Computed values

Compound, Space group, Case, Method, Remark, Result, lab value
uzonite (As₄S₅), -, Al_As defect, "the study of a defect (r2SCAN+rVV10, against HSE06's band edges)", -, E_f(defect) at EF = (EV + EC)/2 for the most favorable chemical potentials 1.34 eV, -
CuLaBaSe₃, Pnma, -, r²SCAN, -, ΔHf -1.88 eV per atom, -
In₁₆Ca₇SrO₃₂, P4̄3m, -, r2SCANh, -, ΔHf -2.24 eV per atom, -
Ni₂Lu₇Te₂, Imm2, "(010) surface plane, spin-unpolarized", GGA-PBEsol, -, workfunction 3.78 eV, -
AlCoFe₆, R3m, -, r²SCAN, -, crystal density 7.44 g/cc; E_compound − E_competing phases 14 meV per atom; cohesive energy 4.69 eV per atom; density of states at the Fermi energy 0.48 per eV per atom, -
Be₄CdTe₅, I4̄m2, -, r2SCAN+rVV10, -, magnetization M 0.00 μB/atom, -
MgSr₂TeO₆, C2/m, neutral V_O defect, HSE, -, change in net magnetic moment per vacancy 0.00 Bohr magnetons, -
Ta2Si, I4/mcm, (001) surface, r²SCAN, -, workfunction 4.55 eV, -
MoSb₂O₆, Fmm2, (100) surface plane, "HSE06, as a correction to r2SCAN+rVV10", a learned potential puts a cut that couldn't be used 0.05 J/m² lower, ionization energy I from DFT-HSE06 7.45 eV; HSE06 electron affinity of the most stable surface 4.44 eV, -
Ga₂Ag₂Te₃Se, C2, -, "HSE06 with spin-orbit coupling where it matters, at 300 K", -, density of states effective mass of holes calculated with the HSE06 hybrid functional 0.36 m_e, -
IrCoV₆, Pm3̄, (211) surface plane, r²SCAN, -, workfunction 4.08 eV, -
La₂PI₂, P3̄m1, -, vdW-DF3-opt2, -, E_exf per unit area 14.96 meV Å⁻², -
ScHo₂SiSe₂, Immm, "neutral V_Se defect, Se-rich chemical potentials", r²SCAN, -, defect formation energy 4.65 eV, -
chalcopyrite ZnGeSb₂, I4̄2d, (110) surface plane, r²SCAN, "on (110), nearest to Ge and Zn", energy barrier for dissociating gaseous N₂ on the surface (r²SCAN) 3.68 eV; transition-state energy ETS for dissociative adsorption of N₂ (r²SCAN) 3.680 eV, -
Y₂Ba₂O₅, Pbam, -, "r2SCAN, averaged at 300 K, over all directions", -, ⟨mh*⟩ 6.47 m_e, -
Al₂Sr₃N₄, Pnna, -, r²SCAN, -, magnetization M 0.00 μB/atom, -
Al₃GaN₄, Pm, -, r2SCAN+rVV10, -, ΔHf -1.43 eV per atom, -
ErAgRb₂Cl₆, Fm3̄m, (110) surface plane, r2SCAN+rVV10, 4f levels left out, ionization potential (IP) 6.66 eV, -
CoHf₃, Cmcm, -, r²SCAN, -, atomic volume 19.1 Å3/atom, -
Hf₅ScN₄, C2/m, -, r2SCAN+rVV10, -, elongation of the equilibrium crystal habit 1; equilibrium crystal shape (ECS) flatness 1.03; area fraction of the dominant facet family in the Wulff shape 55 %; area-weighted mean surface energy from the Wulff construction 2.065 J/m^2; formation energy E_f of 5 nm NPs -1.406 eV per atom; sphericity of the equilibrium crystal shape 0.86, -
TiPd2Al3, P4/mmm, -, r²SCAN, -, crystal density 6.36 g/cc; E_compound − E_competing phases 29 meV per atom; cohesive energy 4.69 eV per atom; density of states at the Fermi energy 0.38 per eV per atom, -
chalcopyrite AlAgS₂, -, -, r²SCAN, -, atomic volume 21.2 Å3/atom, volume 20.80 Å³/atom (diffraction)
C₄P₂F₁₂, P2₁/c, (011) surface plane, r2SCAN+rVV10, -, surface energy σ 0.09 J/m^2, -
Nb4NiGa, P4/mcc, -, r²SCAN, -, atomic volume 16.4 Å3/atom, -
PbCN₂, Pnma, -, r2SCAN+rVV10, -, bulk modulus B0 42 GPa, -
Ni₇Nb₆ μ phase, -, -, r²SCAN, -, crystal density 9.02 g/cc; E_compound − E_competing phases 17 meV per atom; cohesive energy 5.69 eV per atom; density of states at the Fermi energy 0.80 per eV per atom, -
TiNiTe₂, Pmna, "(010) surface plane, spin-unpolarized", r2SCAN+rVV10, -, workfunction 4.76 eV, -
V₂Ca₄O₉, P3̄c1, -, r²SCAN, -, crystal density 3.61 g/cc; E_compound − E_competing phases 125 meV per atom; cohesive energy 5.86 eV per atom, -
BiSnPd₂, Pmmn, -, r²SCAN, -, ΔHf -0.39 eV per atom, -
Si₁₉Te₈, R3c, (101̄0) surface plane, r²SCAN, perhaps lowered by a distortion, surface energy σ 0.70 J/m^2, -
ZrYN₂, R3̄m, Fᵢ defect, r²SCAN, -, F binding energy (one added atom) 1.93 eV; volume change on inserting one F atom 11.2 Å3; change in total magnetization of the cell upon insertion of one F atom 0.00 Bohr magnetons, -
CaBe2N2, P-3m1, -, r²SCAN, -, G 147 GPa; Young's modulus (Y) 340 GPa, -